vdW-DF-C09 gives 1T-VS2 (constrained to the TaS2 lattice) (remark: doubtful) a density of states within about 0.2 eV of the Fermi energy of 0.523 states/eV per atom and a degree of spin polarisation around EF of 20.27 %.

PET-OMat-S (machine-learned potential) predicts that TiSiC2 (P63mc) (-1.5% uniaxial strain along [0001]) has an average volume per atom of 11.8 Å³ per atom.

PBE predicts that Co3Pd2Ni2 (R3m) has an average volume per atom of 12.4 Å³ per atom.

SevenNet-0 (machine-learned potential) predicts that NaPb3 (P4/mmm) (-2.25% biaxial strain in the (110) plane) (remark: doubtful) has a strain energy per atom of 3.792 meV atom⁻¹ and an average in-plane stress (σxx + σyy)/2 (tensile > 0) of -0.888 GPa.

LDA gives InGaS2 (R3m) (remark: without LO-TO splitting) a highest optical phonon frequency at Γ of 335 1/cm.

PBE gives cubic Bi3InN4 (Pm-3m) a calculated E_gap of 0.00 eV.

PBE gives orthorhombic Pb2SnTiO6 (Imm2) a directional harmonic mean hole mass ⟨1/mh*⟩⁻¹ of 0.703 m₀.

PBEsol gives cubic MnS (Fm-3m) (remark: not the ground state) an average volume per atom of 15.2 Å³ per atom. In experiments on it, the volume is 17.82 Å³/atom (diffraction).

rev-vdW-DF2 gives orthorhombic TaSi2C3 (Imm2) ((001) biaxial strain, ε = +3%) an average volume per atom of 12.0 Å³ per atom.

PBE gives ScIn2GaO6 (R3) (-3.6% biaxial strain in the (0001) plane, other dimensions held) a lowest Γ-point phonon frequency excluding acoustic modes (imaginary reported as negative) of 137.4 1/cm.

PBEsol predicts that monoclinic Pt3NiGe2Si2 (Pm) has a shortest Si nearest-neighbour distance of 2.348 Å and a maximum first-shell Si–neighbour separation r_max of 2.807 Å.

vdW-DF-cx gives orthorhombic ZrTaTi2Si4 (Pmmm) (remark: doubtful: it includes the strain energy of another functional's geometry) a heat of formation of -0.50 eV atom⁻¹.

PBE gives AuAg2In3 (Fmm2) an average volume per atom of 22.0 Å³ per atom.

PBEsol predicts that orthorhombic CuInSn2O6 (Pmm2) (-2.4% [001] uniaxial strain) has an average volume per atom of 13.6 Å³ per atom.

PBE predicts that beta-Si3N4 (P6_3/m) (-1% [1-100] uniaxial strain) has a unit-cell parameter a of 7.614 Å, a unit-cell parameter c of 2.930 Å, a crystallographic density Dx of 3.144 g/cc, an average nearest-neighbor distance ⟨dNN⟩ of 1.741 Å, a shortest N nearest-neighbour distance of 1.737 Å and a maximum first-shell N–neighbour separation r_max of 1.749 Å. In the lab, unstrained Si3N4 (β, P63/m) shows a = 7.606, c = 2.909 Å and a density of 3.19 g/cm³ (x-ray diffraction).

r2SCAN gives cubic KH (Fm-3m) an average volume per atom of 22.7 Å³ per atom. In experiments on it, the volume is 23.15 Å³/atom (diffraction).

PBE predicts that monoclinic WMo2Ni2 (C2/m) (-1% [100] uniaxial strain) has a calculated E_gap of 0.00 eV.

PBE gives cubic Fe9Co7 (Pm-3m) (-1.6% [110] uniaxial strain) a crystallographic density Dx of 8.314 g/cc, an average nearest-neighbor distance ⟨dNN⟩ of 2.444 Å, a shortest Fe nearest-neighbour distance of 2.443 Å, a maximum first-shell Fe–neighbour separation r_max of 2.473 Å and a ⟨ε⊥⟩ of 0.470 %.

PBEsol gives a nanosheet of TaS2 a mean in-plane stiffness (2D Young's modulus) of 100.9 N/m.

PBE gives hexagonal La2ZrN2S2 (P-6m2) a directional harmonic mean hole mass ⟨1/mh*⟩⁻¹ of 0.262 m₀.

vdW-DF2 predicts that NaSbO3 (Cmcm) (remark: doubtful: it includes the strain energy of another functional's geometry) has a relative total energy (Pnma phase taken as zero) of 21.66 meV atom⁻¹.

PET-OMat-S (machine-learned potential) gives orthorhombic ordered Nb0.75Ta0.25O2 (C222) ((100) biaxial strain, ε = +2%) a strain energy per atom of 5.917 meV atom⁻¹ and an average in-plane stress (σxx + σyy)/2 (tensile > 0) of 3.673 GPa.

GFN1-xTB (tight binding) predicts that trigonal AlB3N4 (P3m1) (under biaxial strain of +2% in the (11-20) plane, other dimensions fixed) has a me* of 1.57 m₀.

PET-MAD-S 1.6 (machine-learned potential) predicts that Sr2PtPd3As4 (Cm) has an average volume per atom of 20.2 Å³ per atom.

MACE-MPA-0 (machine-learned potential) gives Li2PbSn (P4/mmm) a shear modulus (VRH average) of 14.13 GPa, a VRH Young's modulus of 36.74 GPa, an elastic constant C11 of 55.67 GPa, an elastic constant C12 of 13.50 GPa, an elastic constant C13 of 25.46 GPa and an elastic constant C33 of 36.39 GPa.

PBEsol predicts that orthorhombic HfSn2GeO8 (Pmmm) ((100) biaxial strain, ε = +0.8%) has a unit-cell parameter a of 3.117 Å, a b-axis lattice constant of 6.715 Å, a unit-cell parameter c of 6.745 Å, a crystallographic density Dx of 7.251 g/cc, an average nearest-neighbor distance ⟨dNN⟩ of 2.012 Å and a shortest Ge nearest-neighbour distance of 1.968 Å.

PBE predicts that cubic WS3 (Pm-3m) has a density of states within about 0.2 eV of the Fermi energy of 0.628 states/eV per atom and a mean Fermi speed of 5.451 10⁵ m/s.

r2SCAN predicts that a nanosheet of MoTe2 (+1.6% in-plane uniaxial strain perpendicular to the shortest lattice vector, other dimensions fixed) has a lowest Γ-point phonon frequency excluding acoustic modes (imaginary reported as negative) of 116.4 1/cm.

PBEsol predicts that hexagonal LaB2 (P6/mmm) ((11-20) biaxial strain, ε = -1.5%) (remark: without LO-TO splitting) has a highest optical phonon frequency at Γ of 621 1/cm.

PET-MAD-S 1.6 (machine-learned potential) predicts that tetragonal NiCu2 (I4/mmm) ((001) biaxial strain, ε = +0.8%) has a lowest Γ-point phonon frequency excluding acoustic modes (imaginary reported as negative) of 160.8 1/cm.

HSE06@PBE predicts that tetragonal ordered In0.5Ga0.25Al0.25N (I-4) has a calculated minimum vertical band gap of 2.035 eV.

BLYP gives B-Nb2O5 a me* of 1.25 m₀. As measured, Nb2O5 (α) has an electron mass of 4 m_e (oxygen-deficient, n-type, Seebeck effect).